Simulation summary

GGA-PBEsol run on PtPdGeSi (space group Pmn21), Bi substituting for Si, 12.5% Bi finished: lattice constant a = 3.609 Å, lattice constant b = 5.743 Å, lattice constant c = 6.135 Å, mean distance from the doped site to its 8 nearest neighbours = 2.813 Å, change in volume per atom = 3.337 %
SevenNet-l3i5 (machine-learned potential) run on Mo4SeS3Te4, neutral molybdenum vacancy (next to 2 S, 1 Se and 3 Te) in a sheet, 36-atom simulation cell, with respect to the elemental phases finished: defect formation energy = 2.60 eV
GGA-PBEsol run on CoNiSi4 (space group C2/m, monoclinic) finished: lattice constant a = 12.51 Å, lattice constant b = 3.769 Å, lattice constant c = 6.536 Å, density = 5.036 g/cm³, mean distance to the nearest neighbour = 2.293 Å, β of the conventional cell = 100.1 °
MACE-MPA-0 (machine-learned potential) run on GaS, Se substituting for S in a sheet, 1 in 18 finished: substitution energy = 0.17 eV
GGA-PBE run on CdZnW2O8 (space group P2, monoclinic), neutral interstitial lithium atom, 24-atom simulation cell, with respect to the elemental phases finished: defect formation energy = -0.72 eV
HSE run on Si2GeSn(11-20) surface (space group P3m1, trigonal), H-terminated 6.2 Å slab finished: electron affinity = 2.82 eV
GGA-PBE run on zinc-blende AlAs (space group F-43m), (110) surface, 4.1 Å film finished: electron affinity = 3.70 eV [measured: AlAs (F-43m): electron affinity = 3.5 eV (approximate value)]
LDA run on SiO2 (space group Cc), (010) surface, 12.8 Å film finished: electron affinity = 4.90 eV [measured: SiO2 (amorphous): electron affinity = 0.9 eV (300 K, approximate)]
GLLB-SC run on 2H-WSSe (space group P6_3mc, hexagonal), freestanding sheet, number of layers: 2 finished: calculated smallest direct gap = 1.586 eV [measured: WSSe (alloy, P63/mmc): optical gap = 1.77 eV (1 layer, micro-photoluminescence peak)]
GGA-PBE run on SnSiO4 (space group P-421m), (001) surface, 11.9 Å film (remark: doubtful) finished: work function = 5.22 eV
r²SCAN run on laurite (ruthenium disulfide), (001) surface plane, 11.2 Å thick film finished: surface energy = 1.26 J/m²
GGA-PBEsol run on delta-AuSn, neutral tin vacancy, Au-rich case, periodic cell with 32 atoms finished: defect formation energy = 1.18 eV
LDA run on PtNiGe2(010) surface (space group Pmc2_1, orthorhombic), 5.9 Å thick film finished: work function = 4.99 eV
LDA run on hafnium silicate (HfSiO4) (space group Cmmm, orthorhombic), (010) surface plane, 9.8 Å thick film (remark: doubtful: it includes the strain energy of another functional's geometry) finished: surface energy = 1.83 J/m²
PBEsol+D3(BJ) run on InGa5As2Sb4 (space group P3m1, trigonal), neutral gallium vacancy (site 4 of 5), 36-atom simulation cell, with respect to the elemental phases (remark: doubtful: it includes the strain energy of another functional's geometry) finished: defect formation energy = 2.33 eV
r²SCAN run on manganese phosphide (MnP) (space group Pnma, orthorhombic), (001) surface plane, 11.6 Å thick film finished: net moment = 0.95 μB per atom
GGA-PBE run on In2Ga3AlAs3P3 (space group P1, triclinic) finished: volume = 24.0 Å³ per atom
LDA run on TiSn3S7Se (space group Cm, monoclinic), aluminum replacing tin (next to 6 S), substitution level 1/6 (remark: doubtful: it includes the strain energy of another functional's geometry) finished: substitution energy = -1.03 eV
GGA-PBEsol run on HfZrTa4Nb6N12 (space group Cm, monoclinic) finished: density of states within about 0.4 eV of the Fermi level = 0.275 states/eV per atom, energy of mixing from HfTa2Nb3N6 and ZrTa2Nb3N6 in the Pm structure = 0.008 meV/atom
RPBE run on tetragonal tungsten disilicide (space group I4/mmm, tetragonal), molybdenum replacing tungsten, (001)-oriented, in-plane biaxial strain of -2.4%, 1 of 9 sites doped finished: density of states within about 0.4 eV of the Fermi level = 0.141 states/eV per atom
PET-OMAD-S (machine-learned potential) run on InAlPSb (space group P3m1) finished: energy of formation = -0.13 eV per atom
GGA-PBEsol run on GeSiO4(001) surface (space group P-42_1m, tetragonal), 11.2 Å thick film finished: ionization potential = 6.41 eV
GGA-PBE run on Hf3P2Se2S (space group Amm2, orthorhombic) finished: density of states within about 0.4 eV of the Fermi level = 0.225 states/eV per atom
LDA run on BN, sheet finished: ionization potential = 6.15 eV